Simulation summary

Er2Mn2O7 (Fd-3m)
functional: HSE06
high-frequency dielectric constant ε∞: 6.12
index of refraction (n): 2.47
birefringence δ: 0.000
sub-gap reflectivity R: 0.180
electronic polarisability: 18.0 Å³ per formula unit

BeMgSe2 (Cm)
functional: HSE06
high-frequency dielectric constant ε∞: 4.94
index of refraction (n): 2.22
birefringence δ: 0.011
sub-gap reflectivity R: 0.144
electronic polarisability: 11.6 Å³ per formula unit

K2S2 (P-62m)
functional: r2SCAN and r2SCAN+rVV10
high-frequency dielectric constant ε∞: 3.00
ε_ion: 2.19
index of refraction (n): 1.73
birefringence δ: 0.225
sub-gap reflectivity R: 0.072
electronic polarisability: 11.4 Å³ per formula unit

AgMnO2 (C2/m)
functional: HSE06
high-frequency dielectric constant ε∞: 5.83
index of refraction (n): 2.42
birefringence δ: 0.357
sub-gap reflectivity R: 0.172
electronic polarisability: 7.43 Å³ per formula unit

Dy4FNa5O16Si4 (I-4)
functional: r2SCAN
high-frequency dielectric constant ε∞: 2.97
ε_ion: 8.38
index of refraction (n): 1.72
birefringence δ: 0.014
sub-gap reflectivity R: 0.070
electronic polarisability: 34.0 Å³ per formula unit

CaFeP2O7 (P-1)
functional: HSE06
high-frequency dielectric constant ε∞: 2.84
index of refraction (n): 1.69
birefringence δ: 0.026
sub-gap reflectivity R: 0.065
electronic polarisability: 11.5 Å³ per formula unit

Ga2Te3 (Imm2)
functional: r2SCAN and r2SCAN+rVV10
high-frequency dielectric constant ε∞: 9.66
ε_ion: 2.76
index of refraction (n): 3.11
birefringence δ: 0.026
sub-gap reflectivity R: 0.263
electronic polarisability: 27.8 Å³ per formula unit

Bi2O10Se3 (C2/c)
functional: r2SCAN
high-frequency dielectric constant ε∞: 4.01
ε_ion: 12.1
index of refraction (n): 2.00
birefringence δ: 0.183
sub-gap reflectivity R: 0.112
electronic polarisability: 27.0 Å³ per formula unit

AgIn2PSe2 (I-4m2)
functional: r2SCAN and r2SCAN+rVV10
high-frequency dielectric constant ε∞: 9.07
ε_ion: 2.89
index of refraction (n): 3.01
birefringence δ: 0.066
sub-gap reflectivity R: 0.251
electronic polarisability: 28.1 Å³ per formula unit

Al3O8Pb2Sm (Pn-3m)
functional: r2SCAN
high-frequency dielectric constant ε∞: 3.64
ε_ion: 10.9
index of refraction (n): 1.91
birefringence δ: 0.000
sub-gap reflectivity R: 0.098
electronic polarisability: 24.0 Å³ per formula unit

CoAsO4 (C2/m)
functional: r2SCAN+U and r2SCAN+U+rVV10
high-frequency dielectric constant ε∞: 4.68
ε_ion: 4.62
index of refraction (n): 2.16
birefringence δ: 0.731
sub-gap reflectivity R: 0.135
electronic polarisability: 8.06 Å³ per formula unit

breyite (CaSiO3) (P-1)
functional: HSE06
high-frequency dielectric constant ε∞: 2.71
index of refraction (n): 1.65
birefringence δ: 0.032
sub-gap reflectivity R: 0.060
electronic polarisability: 5.44 Å³ per formula unit
experiment: refractive index 1.632 (wollastonite, at 589 nm, single listed value), size of the birefringence 0.014 (wollastonite, at 589 nm, gamma minus alpha)

SrAs2O6 (P-31m)
functional: r2SCAN
high-frequency dielectric constant ε∞: 3.26
ε_ion: 6.34
index of refraction (n): 1.81
birefringence δ: 0.155
sub-gap reflectivity R: 0.083
electronic polarisability: 11.5 Å³ per formula unit

As2O8Pb3 (P21/c)
functional: HSE06
high-frequency dielectric constant ε∞: 4.14
index of refraction (n): 2.03
birefringence δ: 0.071
sub-gap reflectivity R: 0.116
electronic polarisability: 24.4 Å³ per formula unit
experiment: refractive index 2.14 (at 589 nm)

Ba2O21Se2Ta6 (C2/m)
functional: r2SCAN
high-frequency dielectric constant ε∞: 4.23
ε_ion: 22.5
index of refraction (n): 2.06
birefringence δ: 0.119
sub-gap reflectivity R: 0.120
electronic polarisability: 55.7 Å³ per formula unit

Ruddlesden–Popper O10Sr4Ti3
functional: r2SCAN
high-frequency dielectric constant ε∞: 5.10
index of refraction (n): 2.26
birefringence δ: 0.039
sub-gap reflectivity R: 0.149
electronic polarisability: 29.6 Å³ per formula unit
ωLO,max: 750 1/cm
experiment: electronic permittivity 4.7 (powder, infrared reflectivity fit)